Formula	Symmetry	Case	Theory	Result	measured
GaS2Se2V	P2/m	-	DFT-PBEsol	D(E) averaged from about 0.2 eV below to about 0.2 eV above EF 0.519 states/eV per atom; spin polarisation near the Fermi level 22.84 %; largest atomic spin magnetic moment 0.581 Bohr magnetons	-
α-Ga2O3	R-3c	+3% biaxial strain in the (0001) plane, other dimensions held	optB88-vdW	electron band mass 0.19 m0	Ga2O3 (alpha (corundum, rhombohedral), R-3c): electron mass = 0.316 m_e (film, along c, infrared ellipsometry)
LaAgTi2O6	P4/mmm	-	DFT-PBE	compression modulus 184 GPa	-
Br2ClCsPb	P4/mmm	-1.6% biaxial strain in the (100) plane	DFT-PBEsol	electron band mass 0.19 m0	-
Ba2HfO6Pb	P4/mmm	+0.75% biaxial strain in the (001) plane	DFT-PBEsol	a 4.242 Å; unit-cell edge length c 8.369 Å; D_calc 8.338 g/cm³; average distance from each atom to its closest neighbor 2.262 Å; shortest bond length from Ba to its first coordination sphere 2.963 Å; maximum distance from Ba to its first-shell neighbors 3.000 Å	-
ordered Hf0.5Zr0.5S2	Pmmn	-	DFT-PBEsol	electron band mass 0.51 m0	-
β-AuTi3	-	-	DFT-PBEsol	D(E) averaged from about 0.2 eV below to about 0.2 eV above EF 0.954 states/eV per atom	-
O2Ru	I4_1/amd	-	DFT-PBEsol	D_calc 6.220 g/cm³; average distance from each atom to its closest neighbor 1.961 Å; a 3.808 Å; unit-cell edge length c 9.799 Å; minimum distance from Ru to any other atom 1.961 Å	O2Ru (P42/mnm): density = 7.05 g/cm³
Br3Cs2Ge2I3	Cm	-1.2% biaxial strain in the (001) plane	PET-OMat-S (machine-learned potential)	E_strained − E_unstrained 0.874 meV per atom; mean in-plane stress σ∥ (positive = tensile) -0.270 GPa	-
CuI4Na3	P-43m	-	DFT-PBE	D_calc 3.275 g/cm³; average distance from each atom to its closest neighbor 2.826 Å; a 6.872 Å; mean first-shell distance at the I site 2.666 Å	-
MgSeTeZn	R3m	-	PBE0@PBE	calculated energy band gap 3.2 eV	-
Ga2Y	P6/mmm	-	PET-MAD-S 1.6 (machine-learned potential)	Hill shear modulus 46.27 GPa; Hill-averaged Young's modulus 115.0 GPa; elastic stiffness coefficient c11 165.2 GPa; elastic stiffness coefficient c12 52.55 GPa; elastic stiffness coefficient c13 49.61 GPa; elastic stiffness coefficient c33 80.47 GPa	-